DFT results

(11-20)-oriented Al₄PBi₂Sb surface (P3m1), thickness t = 6.5 Å by DFT-r2SCAN → ionization energy 4.91 eV
CrSBr (Pmmn), sheet, 2 layers by r²SCAN+rVV10 → ionization energy 6.41 eV
In4AlPAs4 (R3m), (11-20) surface, 8.6 Å film by DFT-PBE → ionization energy 5.07 eV
(010)-oriented Al₂GeSiO₇ surface (Cm), thickness t = 3.9 Å by HSE06@PBE → ionization energy 7.09 eV
HfZrO4, (010) film, about 10 Å thick (on the ordered crystal's own axes), with Se for the outermost O by DFT-PBEsol → ionization energy 6.48 eV
(11-20)-oriented InGaTe₂ surface (R-3m), thickness t = 4.3 Å by DFT-PBE → ionization energy 5.31 eV
(010)-oriented BiSb₃SeTe₅ surface (Cm), thickness t = 8.5 Å by r²SCAN+D3(BJ) → ionization energy 5.14 eV
(001)-oriented SiGe surface (Pmma), H-terminated 5.5 Å slab by HSE06@PBE → ionization energy 5.64 eV
(10-10)-oriented B4 MgSe surface, thickness t = 3.7 Å by HSE06@PBE → ionization energy 6.84 eV
MnBi₂S₄ (R-3m), atomically thin sheet, layer count 2 by DFT (LDA) → ionization energy 5.67 eV
(11-20)-oriented AlN surface, thickness t = 9.4 Å by DFT-r2SCAN → ionization energy 6.07 eV; vs experimental value: AlN (P63mc): ionisation energy 9.5 eV (air-exposed epitaxial film, unchanged after sputter and anneal, synchrotron ARUPS)
Al6P2As3Sb (Cm), (010) surface, 12.1 Å film by DFT-r2SCAN → ionization energy 5.48 eV
(010)-oriented Na₂Au₂TeSe surface (Amm2), thickness t = 7.0 Å by DFT-PBE → ionization energy 5.15 eV
zinc-blende InP (F-43m), (110) surface, 8.3 Å film by PBEsol+D3(BJ) → ionization energy 5.25 eV; vs experimental value: ionisation energy 5.85 eV ((110) face, photoemission)
ZnSnI₆, atomically thin sheet by DFT-PBEsol → ionization energy 6.14 eV
HfSn₂S₅Se (Cm), atomically thin sheet, layer count 2 by rev-vdW-DF2 (remark: doubtful) → ionization energy 6.50 eV
(100)-oriented Cd₄HgTe₅ surface (I-4), thickness t = 10.3 Å by PBE0@PBE → ionization energy 5.96 eV
Ge6As5P, sheet by DFT-r2SCAN (remark: doubtful) → ionization energy 5.52 eV
WSTe (P-3m1), sheet, 1 layer by DFT-PBE (remark: doubtful) → ionization energy 5.70 eV
HfSn₂S₆ (C2/m), atomically thin sheet, 1 ML by PBE+D3(BJ) → ionization energy 6.58 eV
half-Heusler YNiBi (F-43m), (110) surface, 13.5 Å film by DFT-PBEsol → ionization energy 3.34 eV
GaSb, (110) surface slab, around 9 angstroms thick, outermost antimony swapped out for phosphorus by DFT (LDA) → ionization energy 5.07 eV
(10-10)-oriented SnGe surface (P-3m1), H-terminated 3.7 Å slab by DFT-PBEsol → ionization energy 4.46 eV
In3PAs2 (P3m1), (11-20) surface, 6.4 Å film by DFT-PBEsol → ionization energy 5.01 eV
(11-20)-oriented Zn₂SSe surface (R3m), thickness t = 7.8 Å by HSE06@PBE → ionization energy 6.59 eV
(11-20)-oriented In₂PSb surface (P3m1), thickness t = 4.4 Å by DFT-PBE → ionization energy 5.23 eV
(0001)-oriented SnO₂ surface (P3₂21), thickness t = 10.6 Å by DFT-r2SCAN → ionization energy 7.84 eV; vs experimental value: SnO2 (rutile, P42/mnm): ionisation energy 8.5 eV
1T-PtS₂, atomically thin sheet, layer count 2 by HSE06@PBE → ionization energy 6.18 eV
(110)-oriented Na₂Mg₂SbAs surface (Pmma), thickness t = 9.0 Å by DFT-HSE06 → ionization energy 4.43 eV
(100)-oriented α-As₂Te₃ surface (C2/m), thickness t = 13.9 Å by HSE06@PBE → ionization energy 5.06 eV
(010)-oriented monoclinic Cu₂SnS₃ surface, thickness t = 11.4 Å by DFT (LDA) → ionization energy 5.10 eV; vs experimental value: Cu2SnS3 (Cc): ionisation energy 5.18 eV (powder, photoemission yield spectroscopy)
HgZnSeTe (R3m), (11-20) surface, 6.4 Å film by DFT-PBE → ionization energy 5.08 eV